Simulation summary

Crystal  Space group  System  Method  Volume [Å3/atom]  measured
niobium monosulfide (NbS)  P-6m2, no. 187  uniaxial strain ∥ [1-100]: +1.5%  DFT (r2SCAN)  15.7  unstrained NbS (P-6m2): volume 15.55 Å³/atom (diffraction)